First-principles data

PBE+D3 gives monoclinic Rb2CO3 (P2_1/c) an E_f of -1.82 eV/atom. In experiments on Rb2CO3 (P21/c), the formation enthalpy is -1136 kJ/mol (298 K). r2SCAN+D3 gives cubic Dy2O3 (remark: 4f levels left out) a theoretical bandgap of 4.53 eV. As measured, it has a band gap of 4.9 eV. revPBE gives L12 Rh3Sc an a of 3.947 Å. Experiment gives Rh3Sc (Pm-3m) a = 3.909 Å (diffraction). revPBE predicts that orthorhombic Cr3C2 has a spin magnetic moment of Cr of 0.00 Bohr magnetons and a spin magnetic moment of C of 0.00 Bohr magnetons. r2SCAN+D3 predicts that CsYHgSe3 (Cmcm) has an E_f of -1.47 eV/atom. HSEsol gives A15 AlNb3 (Pm-3n) a T_D of 227 K. Experimentally, it has a Debye temperature of 283 K (calorimetric, low-temperature specific heat). BLYP predicts that calcite-type CoCO3 has a theoretical bandgap of 0.57 eV. r2SCAN+rVV10 predicts that tetragonal Zr2Ba3S7 (P4_2/mnm) has an atomization energy per atom of 5.56 eV/atom. vdW-DF2 predicts that ThO2 (Fm-3m) has a shear modulus (isotropic average) of 80.3 GPa, an isotropic Young's modulus of 208 GPa, a ν_iso of 0.297, an elastic constant C11 of 324 GPa, an elastic constant C12 of 94.3 GPa and an elastic constant C13 of 94.3 GPa. As measured, it has a shear modulus of 100.6 GPa (polycrystal, 298 K, resonance), a Young's modulus of 261 GPa (polycrystal, 298 K, resonance), a Poisson's ratio of 0.28 (fluorite, 298 K), a C11 of 367 GPa (cubic, single crystal, 298 K) and a C12 of 111.6 GPa (fluorite, single crystal, 300 K, time-domain Brillouin scattering). revPBE gives rock-salt NaBr (Fm-3m) an elastic constant C33 of 29.9 GPa, an elastic constant C44 of 9.3 GPa and an elastic constant C66 of 9.3 GPa. Experimentally, it has a C44 of 9.7 GPa (rock-salt, single crystal, 293 K). PBE0 predicts that perovskite KNiF3 (Pm-3m) has a volume of 13.1 Å3/atom. PBE+D3 gives tetragonal V5Si3 a spin magnetic moment of V of 0.00 Bohr magnetons. BLYP predicts that rock-salt TiC (Fm-3m) has a volume of 10.5 Å3/atom. As measured, it has a volume of 10.13 Å³/atom (diffraction). revTPSS predicts that cubic Al2Ce (Fd-3m) has an a of 7.891 Å. Experimentally, it has a = 8.059 Å (Cu2Mg type). MS2 predicts that rock-salt CaO (Fm-3m) (remark: without LO-TO splitting) has a top zone-centre optical mode of 277 1/cm. As measured, it has a highest zone-centre phonon of 311 cm⁻¹. rVV10 predicts that monoclinic SnTl2S3 (C2/m) has an E_f of -0.44 eV/atom. r2SCAN+D3 gives CdO (Fm-3m) a theoretical bandgap of 0.12 eV. In the lab, it shows an optical gap of 2.5 eV (direct). HSE06 predicts that SbO2 (Pna21) has a theoretical bandgap of 3.33 eV. In the lab, it shows a band gap of 3.26 eV (powder, UV-vis absorption at room temperature). HSE06 predicts that HgCr2Se4 (Fd-3m) has a volume of 22.6 Å3/atom. revPBE predicts that orthorhombic GdSi (Pnma) has an a of 8.066 Å, a unit-cell parameter b of 3.889 Å and a c lattice constant of 5.799 Å. Measurements on GdSi (Pnma) find a = 7.973, b = 3.858, c = 5.753 Å (diffraction, on the paper's own axes). r2SCAN0 gives cubic Al3Sc2Y3O12 (Ia-3d) (on the r2SCAN structure) a theoretical direct gap E_g^dir of 7.23 eV. In experiments on it, the band gap is 6.0 eV (garnet, 298 K). HSEsol predicts that monoclinic AuRbCl4 (C2/c) has a volume of 29.4 Å3/atom. Experiment gives it a volume of 29.33 Å³/atom (diffraction). PBEsol predicts that orthorhombic SrO2H2 (Pnma) has an E_f of -1.91 eV/atom. Experiment gives it a formation enthalpy of -959 kJ/mol (298 K). B3LYP gives LuMnO3 (P63cm) a shear modulus (isotropic average) of 82.8 GPa, an isotropic Young's modulus of 213 GPa, a ν_iso of 0.288, an elastic constant C11 of 237 GPa, an elastic constant C12 of 112 GPa and an elastic constant C13 of 125 GPa. HLE17 predicts that wurtzite CdS (on the r2SCAN+rVV10 structure) has a theoretical bandgap of 2.27 eV. Experimentally, it has a band gap of 2.4 eV (295 K). QSGW with the vertex predicts that chalcopyrite CdGeAs2 (on the r2SCAN+rVV10 structure) has a theoretical bandgap of 0.58 eV. When it is measured, the band gap is 0.57 eV. LDA gives 3R-ZrCl2 a volume of 20.2 Å3/atom. In the lab, it shows a volume of 21.33 Å³/atom (diffraction). RPBE predicts that spinel Co2ZnO4 (remark: the highest polar mode's) has a frequency of the q = 0 transverse optical mode of 591 1/cm. vdW-DF2 gives A15 Nb3Ge (Pm-3n) a total magnetic moment per atom of 0.00 μB per atom. an optimally tuned hybrid predicts that CdEr2S4 spinel (on the r2SCAN structure) (remark: 4f levels left out) has a theoretical direct gap E_g^dir of 2.74 eV. In experiments on CdEr2S4 (Fd-3m), the band gap is 1.8 eV (spinel). r2SCAN gives ceria (CeO2) (remark: of the electrons alone, at long wavelengths) a refractive index of 2.65. Measurements on it find a refractive index of 2.18 (at 550 nm). DD-RSH-CAM with spin-orbit coupling gives orthorhombic InBiBa2Se5 (Cmc2_1) (on the r2SCAN+rVV10 structure) a theoretical direct gap E_g^dir of 2.22 eV.